Calculated properties

V₅Cr₃ in P4/mmm, ε_[110] = +2%, uniaxial by PBEsol → density of states within about 0.2 eV of the Fermi energy 1.094 states/eV per atom, energy relative to the unstrained structure 1.013 meV atom⁻¹, uniaxial stress (+ tensile, − compressive) 1.365 GPa
In₇NAs₆ in R3m, under biaxial strain of -1.6% in the (0001) plane by r2SCAN → energy relative to the unstrained structure 5.666 meV atom⁻¹, mean biaxial stress (tension positive) -2.091 GPa
In₃N₂Sb in P31m by PET-OMAD-S (machine-learned potential) → single-crystal elastic constant C44 23.59 GPa, VRH Poisson's ratio 0.331, longitudinal wave speed cL in a polycrystal 4.281 km/s, vt (polycrystal) 2.152 km/s, elastic-constant Debye temperature TD 262.0 K
Bi8Te3 in R-3m, at 2 GPa by PET-OMAD-S (machine-learned potential) → V/N 32.3 Å^3/atom
fcc Ar, under biaxial strain of -0.8% in the (111) plane by HSE06+D3 → computed minimum direct band gap 10.20 eV, energy relative to the unstrained structure 0.114 meV atom⁻¹, mean biaxial stress (tension positive) -0.049 GPa; vs experiment: unstrained Ar (fcc, Fm-3m): band gap 14.2 eV
Mo₂Co in I4/mcm by EAM (force field) → V/N 14.3 Å^3/atom
BaVAsO₆ in P312 by MGGAC → computed band gap 2.02 eV
RhSn in R3̄m by BEEF-vdW → V/N 18.6 Å^3/atom; vs experiment: RhSn (P213): volume 16.90 Å³/atom (diffraction)